Simulation summary

tetragonal AgAlTe2 in P-4m2, no. 115
functional: rVV10
remark: without LO-TO splitting
highest Γ-point phonon frequency: 324 cm⁻¹

trigonal MoSeTe in P-3m1, no. 164, on the lattice of ZrSeTe
functional: LDA+SOC
net magnetic moment μ: 0.0 Bohr magnetons per atom

Na6OSe2 in P-3m1
functional: PBEsol
minimum optical phonon frequency ω_min at the Γ point (imaginary modes negative): -58.51 cm⁻¹
average ε∞: 4.499
zero-frequency electronic refractive index (directional average): 2.121
double refraction (ne − no): 0.012

monoclinic In3Ga3SSe5 in Cm, no. 8, +1.5% biaxial strain in the (001) plane, other dimensions held
functional: LDA
calculated bandgap energy: 0.5 eV

monoclinic Sr2ZnN2 in C2/m, no. 12
functional: r2SCAN+D3(BJ)
mean atomic volume: 19 Å^3/atom
experiment: Sr2ZnN2 (I4/mmm): volume 19.24 Å³/atom (diffraction)

NbMoAl in Imma
functional: MS-PBEl
DOS near EF (about ±0.2 eV): 0.695 states/eV per atom

CuAg in P6/mmm
functional: PET-OMat-S (machine-learned potential)
remark: without LO-TO splitting
highest Γ-point phonon frequency: 235 cm⁻¹

triclinic Na2LiInBr2Cl4 in P1, no. 1
functional: TASK
remark: doubtful
reciprocal of the direction-averaged inverse hole effective mass: 5.509 m0

orthorhombic FeAl in Imma, no. 74, +1% biaxial strain in the (001) plane
functional: r2SCAN
minimum optical phonon frequency ω_min at the Γ point (imaginary modes negative): 107.2 cm⁻¹

cubic Y3ScS4 in Pm-3m, no. 221
functional: revTPSS
heat of formation: -2.1 eV per atom

orthorhombic PtPdAg4 in Pmmm, no. 47
functional: HSE06
DOS near EF (about ±0.2 eV): 0.215 states/eV per atom
arithmetic mean of the Voigt and Reuss shear moduli: 39.11 GPa
E_Hill: 106.0 GPa
Poisson's ratio νH in the Hill approximation: 0.356
polycrystalline P-wave velocity: 3.784 km s⁻¹
polycrystalline transverse sound velocity: 1.791 km s⁻¹

orthorhombic Ag3As in Pmmn, no. 59
functional: HSE12
mean atomic volume: 18 Å^3/atom

monoclinic Sc4PAsBi2 in P2/m, no. 10
functional: r2SCAN+SOC
mean atomic volume: 23 Å^3/atom

Au2TeS3 in Cc
functional: PBEsol
remark: without LO-TO splitting
highest Γ-point phonon frequency: 349 cm⁻¹

orthorhombic Pd6Pt2Ag in Immm, no. 71
functional: r2SCAN+SOC
DOS near EF (about ±0.4 eV): 1.353 states/eV per atom

Hf4GeSi in I422
functional: PET-OMat-S (machine-learned potential)
C44: 108.5 GPa
Poisson's ratio νH in the Hill approximation: 0.226
polycrystalline P-wave velocity: 4.622 km s⁻¹
polycrystalline transverse sound velocity: 2.749 km s⁻¹
ΘD (elastic): 339.1 K

triclinic NS2O in P-1, no. 2, at 8 GPa
functional: r2SCAN+D3(BJ)
mean atomic volume: 14 Å^3/atom

tetragonal Mg2SiGeAs4 in I-4, no. 82
functional: WC
minimum optical phonon frequency ω_min at the Γ point (imaginary modes negative): 70.48 cm⁻¹

trigonal AuSnBi in P3m1, no. 156
functional: PET-OMat-S (machine-learned potential)
minimum optical phonon frequency ω_min at the Γ point (imaginary modes negative): 74.20 cm⁻¹

rhombohedral Mg2AuN in R3m, no. 160
functional: mBEEF
DOS near EF (about ±0.2 eV): 0.120 states/eV per atom

monoclinic HfSnSe2Te2 in C2/m, no. 12, +2% biaxial strain in the (100) plane, other dimensions held
functional: r2SCAN+D3(BJ)
remark: doubtful: it relaxed to a cell whose proportions differ from the given one's by over 8%
minimum optical phonon frequency ω_min at the Γ point (imaginary modes negative): 29.85 cm⁻¹

trigonal YSc3C2Se2 in P3m1, no. 156
functional: SevenNet-0 (machine-learned potential)
heat of formation: -1.2 eV per atom

rhombohedral ordered Ga0.5Al0.5Bi in R3m, no. 160
functional: SevenNet-l3i5 (machine-learned potential)
heat of formation: 0.1 eV per atom

TaInF6 in Fm-3m
functional: PBEsol
reciprocal of the direction-averaged inverse hole effective mass: 1.027 m0
arithmetic mean of the Voigt and Reuss shear moduli: 3.39 GPa
E_Hill: 9.50 GPa
C11: 34.11 GPa
C12: 6.68 GPa